Calculations on tetragonal lead aluminum niobium oxide (Pb$_2$AlNbO$_6$) (space group P4/mmm) (-1% biaxial strain in the (100) plane) with DFT-PBE yield an average volume per atom of 12.4 Å³/atom. With MACE-MPA-0+D3(BJ) (machine-learned potential), we obtain for orthorhombic GeSi$_2$O$_6$ (space group C222) (+2.25% biaxial strain in the (001) plane) an average volume per atom of 14.9 Å³/atom. With PBE+D4, we obtain for CdO (space group P42/mnm) an average volume per atom of 17.5 Å³/atom. As measured, CdO (Fm-3m) has a volume of 12.95 Å³/atom (diffraction). Calculations on NaCl-type lithium fluoride with SevenNet-0 (machine-learned potential) yield an average volume per atom of 8.5 Å³/atom. As measured, it has a volume of 8.17 Å³/atom (diffraction). With MACE-MPA-0 (machine-learned potential), we obtain for CsCl-type RhMn (remark: not the ground state) an average volume per atom of 14.2 Å³/atom. Measurements on it find a volume of 14.20 Å³/atom (diffraction). With DFT-PBE, we obtain for monoclinic ordered CdS$_{0.5}$Te$_{0.5}$ (space group Cm) an average volume per atom of 25.9 Å³/atom. With Stillinger-Weber (force field), we obtain for trigonal ordered ZnS$_{0.5}$Se$_{0.5}$ (space group P3m1) an average volume per atom of 21.3 Å³/atom. Calculations on WSnO4 (space group P4/mmm) (-2.4% biaxial strain in the (110) plane) with DFT-PBE yield an average volume per atom of 10.4 Å³/atom. Experiment gives unstrained WSnO4 (Pnna) a volume of 13.65 Å³/atom (diffraction). Calculations on Ti4MoCN4 (space group Imm2) with SevenNet-0 (machine-learned potential) yield an average volume per atom of 9.8 Å³/atom. Calculations on monoclinic SrLa$_2$P$_2$Cl$_2$ (space group Cc) (-1% biaxial strain in the (001) plane) with DFT-PBE yield an average volume per atom of 26.9 Å³/atom. Calculations on InPS4 (space group I-4) (+2% biaxial strain in the (001) plane) with DFT (LDA) yield an average volume per atom of 22.8 Å³/atom. Experiment gives unstrained InPS4 (I-4) a volume of 23.87 Å³/atom (diffraction). With DFT-r2SCAN, we obtain for Sc2ZrNbAg4 (space group Pmm2) an average volume per atom of 19.1 Å³/atom. Calculations on trigonal ordered Ga$_{0.5}$Al$_{0.5}$As$_{0.5}$Sb$_{0.5}$ (space group P3m1) with DFT-PBEsol yield an average volume per atom of 26.0 Å³/atom. With DFT-PBEsol, we obtain for HfZrO4 (space group Cmmm) an average volume per atom of 12.5 Å³/atom. With PET-OMat-S (machine-learned potential), we obtain for orthorhombic carborundum (SiC) (space group I2$_1$2$_1$2$_1$) an average volume per atom of 11.2 Å³/atom. As measured, SiC (R3m) has a volume of 10.36 Å³/atom (diffraction). Calculations on orthorhombic Pd$_5$CoSi$_2$Ge (space group Amm2) (-1% uniaxial strain along [100]) with DFT-PBEsol yield an average volume per atom of 13.7 Å³/atom. With DFT-r2SCAN, we obtain for Cu3Au-type Pt$_3$Sn an average volume per atom of 16.4 Å³/atom. Measurements on it find a volume of 16.00 Å³/atom (diffraction). Calculations on tetragonal barium iron phosphide (BaFe$_2$P$_2$) (space group I4/mmm) (at 5 GPa) with DFT-PBEsol yield an average volume per atom of 16.6 Å³/atom. As measured, BaFe2P2 (I4/mmm) at ambient pressure has a volume of 18.35 Å³/atom (diffraction). Calculations on trigonal Ge$_2$As$_2$Te$_5$ (space group P-3m1) with DFT (LDA) yield an average volume per atom of 26.4 Å³/atom. Calculations on monoclinic tantalum niobium telluride (TaNbTe$_5$) (space group Pm) (at 8 GPa) with DFT-PBE yield an average volume per atom of 29.6 Å³/atom. With DFT-PBEsol, we obtain for orthorhombic ruthenium platinum oxide (RuPtO$_4$) (space group Cmmm) an average volume per atom of 10.6 Å³/atom. Calculations on rhombohedral ruthenium cobalt silicide (RuCoSi$_4$) (space group R-3m) (at 5 GPa) with PET-OMat-S (machine-learned potential) yield an average volume per atom of 13.6 Å³/atom. With DFT-PBEsol, we obtain for orthorhombic ordered Ta$_{0.5}$Nb$_{0.5}$N (space group Pmm2) (+2% biaxial strain in the (001) plane) an average volume per atom of 11.0 Å³/atom. With PET-OMat-S (machine-learned potential), we obtain for monoclinic ScRh$_6$C$_2$S$_2$ (space group Pm) (+1% biaxial strain in the (100) plane) an average volume per atom of 13.9 Å³/atom.